First-principles data

Ge$_{3}$Ir$_{2}$Te$_{3}$ (R$\bar{3}$) was studied in r2SCAN+rVV10, where its incompressibility equals 109 GPa.

MgCd$_{2}$ZnSb$_{4}$ (Pc) was studied in r2SCAN meta-GGA, where its incompressibility equals 47 GPa.

Fe2Al2Sb2O9 (Pbam) was studied in r2SCAN+U, where its incompressibility equals 111 GPa.

MoTe$_{3}$O$_{9}$ (P31c) was studied in DFT (PBEsol), where its incompressibility equals 48 GPa.

Within r2SCAN meta-GGA, Pb$_{2}$TiSnO$_{6}$ (P4mm) is found to have an incompressibility of 125 GPa.

TlBa$_{2}$Cd$_{2}$V$_{3}$O$_{12}$ (I4$_{1}$/acd) was studied in r2SCAN meta-GGA, where its incompressibility equals 88 GPa.

Pb$_{4}$AsP$_{3}$ (R$\bar{3}$) was studied in r2SCAN+rVV10, where its incompressibility equals 18 GPa.

As measured, Be2SiO4 (R-3) has a bulk modulus of 212.8 GPa (isotropic average of measured elastic constants). Within r2SCAN meta-GGA, Be$_{2}$SiO$_{4}$ (I$\bar{4}$) is found to have an incompressibility of 159 GPa.

Within r2SCAN meta-GGA, Fe7Ga4Al20 (Pm-3) is found to have an incompressibility of 135 GPa.

Within r2SCAN meta-GGA, Ag2InGaO4 (P-3m1) is found to have an incompressibility of 139 GPa.

Within r2SCAN meta-GGA, Sc$_{7}$B$_{10}$S$_{2}$ (P$\bar{6}$m2) is found to have an incompressibility of 171 GPa.

Within r2SCAN meta-GGA, LiCaAsO4 (P31c) is found to have an incompressibility of 75 GPa.

Within r2SCAN meta-GGA, La3Ti2Ge4N11 (P4bm) is found to have an incompressibility of 114 GPa.

Within r2SCAN meta-GGA, rippite (KNbSi$_{2}$O$_{7}$) is found to have an incompressibility of 108 GPa.

Within r2SCAN meta-GGA, Ca$_{2}$Fe$_{2}$N$_{3}$ (C2/m) is found to have an incompressibility of 114 GPa.

Within r2SCAN meta-GGA, NdLuSc$_{2}$O$_{6}$ (Pmc2$_{1}$) is found to have an incompressibility of 176 GPa.